{"formula": "titanium dioxide(B)", "sg": "#12", "xc": "SevenNet-l3i5 (machine-learned potential)", "atomic volume [Å³ per atom]": 12.2, "experiment": "TiO2 (P42/mnm): volume 10.39 Å³/atom (diffraction)"}
{"formula": "TiWSi4", "sg": "F222", "case": "(110) surface, 8.0 Å film", "xc": "PBE", "E_vac − E_F [eV]": 4.40}
{"formula": "FeSi-type AlPt", "case": "(110) surface, 3.4 Å thick film", "xc": "PBEsol", "calculated energy band gap [eV]": 0.00, "experiment": "bulk AlPt (cubic chiral B20 (FeSi type), P213): band gap 0 eV (metallic, no gap)"}
{"formula": "fluorite-type nickel disilicide", "case": "As substitutional on Si, 1 out of 16", "xc": "LDA", "remark": "doubtful: it includes the strain energy of another functional's geometry", "ΔE_sub [eV]": 0.86}